Simulation summary

When LiI (#225) is calculated with r2SCAN+D4, the bulk modulus is 22 GPa. When it is measured, the bulk modulus is 16.84 GPa (NaCl structure, Murnaghan fit to 45 kbar, piston displacement compression).
When rock-salt KCl (Fm-3m) is calculated with vdW-DF3-opt2, the isotropic shear modulus is 10.9 GPa, the isotropic Young's modulus is 27.8 GPa, the isotropic Poisson's ratio is 0.274, the elastic constant C11 is 51.3 GPa, the elastic constant C12 is 5.1 GPa and the elastic constant C13 is 5.1 GPa. Measurements on it find a shear modulus of 9.47 GPa (rock salt, single crystal, 297 K, Hill average of single-crystal elastic constants, resonance), a Young's modulus of 23 GPa (polycrystal, 298 K), a Poisson's ratio of 0.27 (sylvite), a C11 of 38.8 GPa (single crystal) and a C12 of 6.9 GPa (cubic, single crystal, 298 K, adiabatic).
When half-Heusler TiPtSn (F-43m) is calculated with HSEsol, the computed least direct gap is 2.25 eV.
When MoF5 (#12) is calculated with r2SCAN+D3 (remark: D3 may have made this false), the net moment is 0.0 μB/atom.
When antifluorite Na2S (Fm-3m) is calculated with DFT (PBE), the isotropic shear modulus is 18.1 GPa, the isotropic Young's modulus is 44.7 GPa, the isotropic Poisson's ratio is 0.235, the elastic constant C11 is 53.8 GPa, the elastic constant C12 is 15.3 GPa and the elastic constant C13 is 15.3 GPa. When it is measured, the C11 is 81.4 GPa (antifluorite) and the C12 is 33.4 GPa (antifluorite).
We ran DFT (LDA) on CsIO3 (#160) and found that its lattice constant a is 6.361 Å and its lattice constant c is 7.744 Å. As measured, CsIO3 (R3m) has a = 6.605, c = 8.087 Å (296 K, diffraction).
We ran HSE06+D3 on ordoñezite (ZnSb2O6) and found that its computed least direct gap is 3.07 eV. When it is measured, the band gap is 3.31 eV (single crystal, 295 K, UV-vis absorption edge).
We ran r2SCAN0 on rocksalt UN and found that its energy of formation is -2.0 eV/atom. When it is measured, the formation enthalpy is -294.6 kJ/mol (298 K).
We ran revPBE+D3 on inverse Heusler Fe2CoSi and found that its energy of formation is -0.5 eV/atom.
We ran QSGW on chalcopyrite LiInTe2 (structure from r2SCAN with the rVV10 vdW correction) and found that its computed band gap is 3.1 eV. In experiments on it, the band gap is 1.5 eV (tetragonal, direct).
When chalcopyrite AgFeSe2 (I-42d) is calculated with DFT (PBEsol) (remark: in its own antiferromagnetic order), the net moment is 0.0 μB/atom.
We ran RPBE on HgSO4 (#31) (remark: it relaxed far from the starting structure) and found that its lattice constant a is 6.416 Å, its lattice constant b is 6.020 Å and its lattice constant c is 5.684 Å. In experiments on it, a = 6.581, b = 4.785, c = 4.821 Å (diffraction, on the paper's own axes).
When orthorhombic PtSi (Pnma) is calculated with DFT (r2SCAN), the cohesive energy is 5.85 eV per atom.
When LaAu2Ge2 (#139) is calculated with rev-vdW-DF2, the lattice constant a is 4.478 Å and the lattice constant c is 10.471 Å. Experimentally, it has a = 4.422, c = 10.45 Å (ThCr2Si2-type tetragonal, 300 K, powder XRD).
When monoclinic CuF2 is calculated with LAK (remark: in its own antiferromagnetic order), the net moment is 0.0 μB/atom.
We ran DFT (PBE) on KI (#225) and found that its energy of formation is -1.5 eV/atom. Experiment gives it a formation enthalpy of -78.3 kcal/mol, or -1.7 eV/atom (NaCl type, 298 K).
When phenakite-type Li2MoO4 is calculated with DFT (PBEsol), the energy of formation is -2.2 eV/atom. Experiment gives Li2MoO4 (R-3) a formation enthalpy of -1520 kJ/mol, or -2.251 eV/atom (298.15 K, National Bureau of Standards evaluation of thermochemical measurements).
When rock-salt RbI (Fm-3m) is calculated with r2SCANh, the energy of formation is -1.8 eV/atom. Measurements on RbI (Fm-3m) find a formation enthalpy of -330 kJ/mol, or -1.7 eV/atom (298 K, thermochemical table).
When half-Heusler TiCoSn is calculated with B3LYP, the net moment is 0.3 μB/atom. When TiCoSn (F-43m) is measured, the saturation moment per atom is 0.119 μB (C1_b half-Heusler).
We ran PBE+D3 on orthorhombic GdFeO3 (remark: the highest of several in any direction) and found that its LO phonon at Γ is 549 cm⁻¹.
We ran MS2 on Pb3Bi2S6 (#63) and found that its isotropic shear modulus is 12.5 GPa, its isotropic Young's modulus is 34.9 GPa, its isotropic Poisson's ratio is 0.391, its elastic constant C11 is 95.4 GPa, its elastic constant C12 is 41.1 GPa and its elastic constant C13 is 31.3 GPa.
When TlInP2Se6 (#2) is calculated with r2SCAN+D4, the lattice constant a is 6.487 Å, the lattice constant b is 7.644 Å, the lattice constant c is 12.263 Å, the cell angle α is 100.79 degrees, the cell angle β is 93.48 degrees and the cell angle γ is 113.07 degrees.
When fluorite-type SrCl2 (#225) is calculated with optB86b-vdW, the energy of formation is -2.8 eV/atom. Experiment gives SrCl2 (Fm-3m) a formation enthalpy of -828.4 kJ/mol (298 K).
We ran r2SCAN+D3 on A15 V3Ga and found that its energy of formation is -0.2 eV/atom.
When trigonal Mg3Bi2 is calculated with r2SCANh, the bulk modulus is 42 GPa. Experiment gives Mg3Bi2 (P-3m1) a bulk modulus of 37 GPa (trigonal CaAl2Si2-type, 300 K, equation of state fit to powder XRD).
When Th3Si2 (#127) is calculated with r2SCAN+rVV10, the net moment is 0.0 μB/atom.
We ran r2SCAN+D3 on W5Si3-type V5Si3 and found that its lattice constant a is 9.298 Å and its lattice constant c is 4.665 Å. In the lab, it shows a = 9.428, c = 4.75 Å (T1, tetragonal).
When eta-carbide-type Ti4Ni2O is calculated with LAK, the volume is 13 Å³/atom. As measured, it has a volume of 12.98 Å³/atom (diffraction).
We ran BLYP on BaMnF4 (Cmc21) (remark: in its own antiferromagnetic order) and found that its net moment is 0.0 μB/atom.
When ScCl3 (#148) is calculated with DFT (LDA), the volume is 24 Å³/atom. Experimentally, it has a volume of 26.11 Å³/atom (293 K, diffraction).
We ran DFT (PBE) on spherocobaltite (CoCO3) (remark: in its own antiferromagnetic order) and found that its net moment is 0.0 μB/atom.
We ran B3LYP on A15 V3Ge (Pm-3n) and found that its spin moment of V is 1.36 μB.